Computed values

Q: What does HSE06 give for rhombohedral Au₃SiSr₂ (space group R-3m) (remark: without LO-TO splitting)?
A: The highest optical phonon frequency at Γ is 194 cm-1.

Task: estimate the AM05 result for tetragonal CaGa₄V₂ (space group I4/mmm).
Answer: DOS near E_F (about ±0.2 eV) 0.717 states/eV per atom

Task: estimate the PET-OMAD-S (machine-learned potential) result for MgTaPd6 (space group P4/mmm).
Answer: compression modulus 173 GPa

Q: What does PBEsol give for HgZn3Se4 (space group R3m) (remark: doubtful)?
A: The average lattice thermal conductivity at 300 K is 2.194 W/mK, the lattice contribution to the c-axis thermal conductivity at 300 K is 0.862 W/mK and the κ_l,avg (300 K, no isotope scattering) is 2.252 W/mK.

Task: estimate the LDA+SOC result for 1T-NbSe₂ (space group P-3m1) (at 8 GPa).
Answer: DOS near E_F (about ±0.2 eV) 0.548 states/eV per atom and ⟨v_F⟩ 5.130 10⁵ m/s

Q: What does HSE06 give for GdCo3Pt2 (space group P6/mmm)?
A: The calculated electronic band gap is 0.0 eV.

Task: estimate the HSE06 result for tetragonal Cu₂RuTi (space group P4/mmm).
Answer: calculated electronic band gap 0.0 eV

Q: What does r2SCAN give for trigonal AsGa₂In₂Sb₃ (space group P3m1) (+1.5% biaxial strain in the (0001) plane)?
A: The average volume per atom is 31 Å3/atom.

Task: estimate the AM05 result for monoclinic BiLi₂LuTe₄ (space group P2/m).
Answer: heat of formation -0.9 eV atom⁻¹

Q: What does HSE06+D3(BJ) give for monoclinic BrS₂Sb₂ScSe₂ (space group C2/m) (+2% uniaxial strain along [010], other dimensions held) (remark: without LO-TO splitting)?
A: The highest optical phonon frequency at Γ is 302 cm-1.

Q: What does LDA give for CaF2 (space group Fm-3m) (+1.12% shear strain between [110] and [001])?
A: The lowest zone-centre optic mode frequency (negative when imaginary) is 277.2 cm-1.

Q: What does r²SCAN+SOC give for tetragonal Al₃GeLa (space group I4mm)?
A: The average volume per atom is 21 Å3/atom.

Task: estimate the OFR2 result for orthorhombic Hf₂N₂TaTi (space group Amm2).
Answer: heat of formation -1.3 eV atom⁻¹

Q: What does HSE06 give for tetragonal CoIn₄ (space group I4/mmm) (remark: without LO-TO splitting)?
A: The highest optical phonon frequency at Γ is 179 cm-1.

Q: What does PBEsol give for cubic CrRh₃ (space group Pm-3m)?
A: The magnetic moment is 0.3 μB/atom.

Task: estimate the revTPSS result for tetragonal AgGaHf₄ (space group I422).
Answer: DOS near E_F (about ±0.2 eV) 1.048 states/eV per atom

Q: What does PBEsol give for orthorhombic SiTaZr (space group Imma) (remark: without LO-TO splitting)?
A: The highest optical phonon frequency at Γ is 428 cm-1.

Task: estimate the r2SCAN result for antiperovskite OSnSr₃.
Answer: a-axis lattice constant 5.153 Å, crystal density 4.826 g/cm^3, average nearest-neighbour interatomic distance 2.790 Å and avg. distance from Sn to its 12 NNs 3.643 Å
Experimentally, OSnSr3 (Pm-3m) has a = 5.12 Å (perovskite type, X-ray diffraction) and a density of 4.78 g/cm³ (perovskite type).

Task: estimate the HSE06 result for cubic AlO₆Sr₂W (space group Fm-3m).
Answer: average volume per atom 12 Å3/atom

Q: What does BEEF-vdW give for TiPdZnIn (space group F-43m)?
A: The average volume per atom is 17 Å3/atom.

Task: estimate the r²SCAN+rVV10 result for cubic Co₂Si (space group Fm-3m) (-2% biaxial strain in the (001) plane).
Answer: average volume per atom 12 Å3/atom
As measured, unstrained Co2Si (Pnma) has a volume of 10.89 Å³/atom (diffraction).

Task: estimate the r2SCAN result for monoclinic Ag₂I₄Sr (space group C2/m).
Answer: heat of formation -1.1 eV atom⁻¹

Task: estimate the r2SCAN result for CaLuSe2 (space group R-3m).
Answer: crystal density 6.531 g/cm^3, average nearest-neighbour interatomic distance 2.851 Å, a-axis lattice constant 4.040 Å, lattice constant c 20.13 Å and mean bond length between the Lu site and its 6 nearest neighbours 2.829 Å

Q: What does r2SCAN give for monoclinic AlAs₃Ga₃N (space group Pm) (+0.5% biaxial strain in the (001) plane)?
A: The average volume per atom is 19 Å3/atom.